When MgGeN2 (Pna21) is measured, the band gap is 4.28 eV (film, optical transmittance). According to HSE06, orthorhombic MgGeN2 [Pna21] has a computed Eg^dir of 4.14 eV and a computed electronic band gap Eg with SOC included of 4.14 eV.

In the lab, Mg0.25Zn0.75S (alloy, P63mc) shows a band gap of 3.95 eV (film, 300 K, optical transmission). According to HSE06, ordered Mg0.25Zn0.75S [P-43m] has a computed Eg^dir of 3.58 eV.

As measured, Ag2S4SiZn (Pc) has an optical gap of 3.28 eV. According to HSE06, kesterite Ag2S4SiZn has a computed Eg^dir of 2.98 eV.

At the HSE06 level, Mg2Ga4Si5O18 [Cccm] shows a computed Eg^dir of 6.08 eV.

At the HSE06 level, BrCd2Sb [I-42d] shows a computed Eg^dir of 1.26 eV.

According to HSE06, In2O5Si [I41/amd] has a computed Eg^dir of 4.04 eV.

At the HSE06 level, LiO6SbTe [P-31c] shows a computed Eg^dir of 4.57 eV.

According to HSE06, SrPo [Fm-3m] has a computed Eg^dir of 2.40 eV.

According to HSE06, MgGe2O5 [Pbam] has a computed Eg^dir of 4.81 eV.

At the HSE06 level, NH4Br [P-43m] shows a computed Eg^dir of 5.51 eV and a computed electronic band gap Eg with SOC included of 5.34 eV.

At the HSE06 level, CaF7RbZr [Cmcm] shows a computed Eg^dir of 8.45 eV.

At the HSE06 level, Cu2GeHgS3Te [Cm] shows a computed Eg^dir of 0.91 eV, a density of 5.84 g/cm³ and a formation energy with respect to competing phases of 61 meV per atom.

At the HSE06 level, Ge3Te4 [Pnma] shows a computed Eg^dir of 0.75 eV and a computed electronic band gap Eg with SOC included of 0.35 eV.

At the HSE06 level, AgBSe2 [I-42d] shows a computed Eg^dir of 2.62 eV and a computed electronic band gap Eg with SOC included of 2.58 eV.

According to HSE06, I3LiSn [R-3] has a computed Eg^dir of 3.09 eV, a computed electronic band gap Eg with SOC included of 2.83 eV, a density of 4.52 g/cm³ and a formation energy with respect to competing phases of 44 meV per atom.

Measurements on Y4Al2O9 (P21/c) find a density of 4.497 g/cm³ (ceramic, 99.5% dense, spark plasma sintered at 1800 C, Archimedes). At the r²SCAN0 level, YAM (YAM) shows a computed Eg^dir of 7.22 eV, a computed electronic band gap Eg with SOC included of 7.17 eV, a density of 4.57 g/cm³ and a formation energy with respect to competing phases of 22 meV per atom.